Simulation summary

h-PRuZr by r²SCAN => incompressibility 223 GPa
Cd$_3$O$_5$Si (space group P4/nmm) by r²SCAN => ρ 6.35 g cm⁻³, E$_{hull}$ (compound itself excluded from the hull) 1 meV atom⁻¹, cohesive energy of the solid 4.34 eV atom⁻¹
GaPSZn (space group R3m), Cr$_{\mathrm{Ga}}$ by r2SCAN, against HSE06's band edges => donor ionization energy 2.12 eV, acceptor charge transition level referenced to the VBM 1.66 eV, depth of the defect's deepest level from the nearer band edge 1.12 eV
KNaO$_3$Ti (space group C2/c) by r²SCAN => net magnetization 0.00 Bohr magnetons per atom
CrPt$_8$ (space group I4/mmm) by r²SCAN => formation energy -0.17 eV atom⁻¹
Sc3CuSi2 (space group Pnma), (001) surface by r²SCAN => work function φ 3.74 eV
ordered MgTe$_{0.25}$Se$_{0.75}$ (space group R3m) by r2SCAN+rVV10 => formation energy -1.32 eV atom⁻¹
Ni2Si (space group I4/mmm) by r²SCAN => average volume per atom 12.2 A^3/atom; vs expt.: Ni2Si (P63/mmc): volume = 10.51 Å³/atom (diffraction)
cubic Ag2O (space group Pn-3m) by r²SCAN => average volume per atom 17.9 A^3/atom; vs expt.: volume = 17.50 Å³/atom (diffraction)
AgGd$_2$In$_3$ (space group Pmm2), (110) surface plane by r²SCAN => surface energy γ 0.93 J/m2
Ga$_7$Rb (space group R-3m) by r²SCAN => average volume per atom 22.5 A^3/atom; vs expt.: volume = 22.46 Å³/atom (diffraction)
SrTiV2O8 (space group C2/m) by r²SCAN => average volume per atom 14.4 A^3/atom
V4SiSe4S4 (space group F-43m), no spin by r2SCAN+rVV10 => ρ 4.89 g cm⁻³, cohesive energy of the solid 4.52 eV atom⁻¹, DOS at E$_F$ 0.939 per eV per atom
GaNi$_2$O$_4$ (space group Fd-3m) by r²SCAN => elongation ratio of the Wulff shape 1, Wulff shape flatness 1, weighted surface energy γ̄ (Wulff shape) 1.436 J/m2, formation energy of a 5-nanometer particle -1.367 eV atom⁻¹
ordered Mg$_{0.25}$Cd$_{0.5}$Zn$_{0.25}$Te (space group I-4), neutral Vac$_{\mathrm{Te}}$, Te-rich regime by r2SCAN+rVV10 => defect formation enthalpy ΔH$_f$ 2.94 eV
Nb3Al (space group Cmcm) by r²SCAN => average volume per atom 17.4 A^3/atom
Li3Cr3TiO8 (space group R-3m) by r2SCAN+U => theoretical min. direct gap 2.79 eV
InNbO$_4$ (space group P2/c) by r²SCAN => modulus of rigidity (G) 68 GPa, elastic modulus 181 GPa
LiNbO3-type ZnSnO3 (space group R3c) by HSE06 with spin-orbit coupling where it matters, averaged at 300 K, over all directions => average hole effective mass (HSE06) 3.44 m0
Ba2Sb3 (space group P21/c) by r2SCAN+rVV10 => incompressibility 32 GPa
AgCuZrTe3 (space group C2/m) by r2SCAN+rVV10 => modulus of rigidity (G) 22 GPa, elastic modulus 56 GPa
Cd$_2$GaLiS$_4$ (space group I-42m) by r2SCAN+rVV10 => ρ 3.99 g cm⁻³, E$_{hull}$ (compound itself excluded from the hull) 5 meV atom⁻¹, cohesive energy of the solid 3.43 eV atom⁻¹
HfO$_3$Zn (space group R-3) by HSE => theoretical electronic band gap 5.74 eV
AsTe$_3$Zr$_3$ (space group P6$_3$/m) by GGA-PBEsol => net magnetization 0.00 Bohr magnetons per atom